DFT (LDA) predicts that a two-dimensional structure of MoSSe (space group P63mc, #186) (3 layers) (remark: doubtful) has a VBM depth below vacuum of 3.85 eV.
DFT-PBEsol gives TaNO (space group C2/m) a V/N of 13.4 Å³/atom. Measurements on it find a volume of 13.51 Å³/atom (diffraction).
DFT-r2SCAN gives a (010)-oriented AlGaS3 surface (space group Cc, #9) (12.8 Å film) an average nearest-neighbour interatomic distance of 2.225 Å, a separation of the film's two opposite outermost atomic planes of 12.68 Å and a shortest interatomic distance of 2.176 Å.
MACE-MPA-0 (machine-learned potential) predicts that ordered Zr0.5Ti0.5O2 (space group I-4m2, #119) has an energy of mixing ΔE_mix (reference states: TiO2 and ZrO2, both in space group I41/amd) of 32.92 meV per atom.
MACE-MPA-0 (machine-learned potential) predicts that K3RbSeS4 (space group R3m) has a compression modulus of 15 GPa.
DFT-PBE predicts that the (100) surface of HfTiSi2 (space group Pmn21) (5.6 Å film) has a surface formation energy of 1.86 J/m2.
rSCAN predicts that a C atom occupying a N lattice site (C_N) in wurtzite AlN (space group P63mc, #186) (under +0.75% of biaxial strain in the (0001) plane, 1 in 18) (remark: doubtful: it includes the strain energy of another functional's geometry) has an energy of substitution of 5.00 eV.
DFT-PBEsol predicts that FeRu2V (space group Fm-3m, #225) has a density of states within about 0.4 eV of the Fermi energy of 0.962 states/eV per atom, a spin polarization ratio near the Fermi energy of -17.64 % and a largest on-site spin moment of 2.886 Bohr magnetons.
DFT (LDA) gives the neutral O vacancy (V_O) (site 3 of 4) in ZnMg2O3 (space group P-3m1, #164) (48-atom cell, from the pure elements) an E_f of 7.53 eV.
rSCAN gives a (10-11)-oriented trigonal Te surface (space group P3121, #152) (9.5 Å film) (remark: doubtful: it includes the strain energy of another functional's geometry) a surface formation energy of 0.22 J/m2.
DFT-PBEsol gives the neutral H interstitial (H_i) in chalcopyrite InLiTe2 (32-atom cell) a maximum host-atom displacement Δr_max of 0.440 Å.
DFT-PBEsol gives a Te atom occupying an As lattice site (Te_As) in Mn3Ba2As2O2 (space group I-4m2, #119) (1 in 8) (remark: doubtful: the average over energy may be far from the value at the Fermi level itself, and can even change the other way) a spin polarization ratio near the Fermi energy of -15.62 %.
rev-vdW-DF2 gives a two-dimensional structure of MoSeTe (space group P3m1, #156) (1 layer) (remark: doubtful) a m_e* of 0.64 m₀.
HSE06@PBE predicts that a (110) slab of HgTe (about 12 Å thick) has a VBM depth below vacuum of 5.17 eV.
DFT (LDA) gives a neutral In vacancy in calcite-type InBO3 (space group R-3c) (40-atom cell, from the pure elements) (remark: doubtful: it includes the strain energy of another functional's geometry) an E_f of 10.21 eV.
DFT (LDA) gives a two-dimensional structure of ordered In0.75Ga0.25Se (space group Cm, #8) (1 layer) (remark: doubtful: it includes the strain energy of another functional's geometry) an E_f of -0.44 eV per atom.
DFT (LDA) gives the (001) surface of Si (space group C2/m) (17.3 Å film, hydrogen-capped) a VBM depth below vacuum of 4.97 eV.
DFT-PBEsol gives GaCsS2-mC16 a V/N of 30.3 Å³/atom. As measured, it has a volume of 30.83 Å³/atom (diffraction).
DFT (LDA) gives a two-dimensional structure of Ga6TeSe3S2 (space group Cm, #8) (2 layers) (remark: doubtful) an EA of 4.43 eV.
DFT-r2SCAN gives a (11-20)-oriented ordered Mg0.5Cd0.5S surface (space group P3m1, #156) (6.1 Å film) an EA of 3.38 eV.
HSE06@PBE gives the (11-20) surface of InGaAlAs3 (space group P3m1) (8.2 Å film) an EA of 3.76 eV.
DFT-PBE gives a (110)-oriented zinc-blende InSb surface (11.4 Å film) a calculated E_g^dir of 0.728 eV. Measurements on bulk InSb (zincblende, F-43m) find a band gap of 0.18 eV (298 K).
DFT-PBEsol gives a (010)-oriented ordered Mg0.5Hg0.25Zn0.25Se surface (space group Cm, #8) (10.5 Å film) an average nearest-neighbour interatomic distance of 2.489 Å, a separation of the film's two opposite outermost atomic planes of 8.907 Å and a shortest interatomic distance of 2.371 Å.
PBE+D3(BJ) predicts that a two-dimensional structure of MoW2S6 (space group Cm, #8) (2 layers) (remark: doubtful) has a VBM depth below vacuum of 5.24 eV.
DFT-r2SCAN gives GaIn2P2As (space group P3m1, #156) a calculated largest energy gap near the Fermi level of 0.437 eV and a calculated ε(lowest unoccupied) − ε(highest occupied) of 0.437 eV.
r2SCAN+rVV10 predicts that a (100) film of CoAl6 (about 9 Å thick ({310} on the underlying cubic axes), with Cu for the outermost Al) has a density of states within about 0.2 eV of the Fermi energy of 0.326 states/eV per atom.
DFT-PBEsol predicts that a Zn atom occupying a Na lattice site (Zn_Na) in Na2KBN2 (space group I4/mmm, #139) (1 in 10) has a calculated largest energy gap near the Fermi level of 1.636 eV and a calculated ε(lowest unoccupied) − ε(highest occupied) of 0.000 eV.
DFT-HSE06 gives a (010)-oriented TiZnO3 surface (space group Pna21, #33) (7.6 Å film) a calculated band-gap energy of 4.54 eV. Experiment gives bulk TiZnO3 (R-3) a band gap of 3.1 eV.
DFT-PBE gives the (0001) surface of Ag (space group R-3m) (21.8 Å film) a surface formation energy of 0.77 J/m2. Measurements on Ag (Fm-3m) find a mean surface energy of 1.13 J/m².
HSE06@PBE gives a (010)-oriented HfSnS3 surface (space group Pnma, #62) (3.7 Å film) a calculated band-gap energy of 2.98 eV.
PBE+D3 predicts that a (010)-oriented AlBa2Sb surface (space group Amm2, #38) (10.5 Å film) (remark: doubtful: it includes the strain energy of another functional's geometry) has a surface formation energy of 0.72 J/m2.
MACE-MPA-0 (machine-learned potential) predicts that a two-dimensional structure of PtSnS4 has an E_f of -0.36 eV per atom.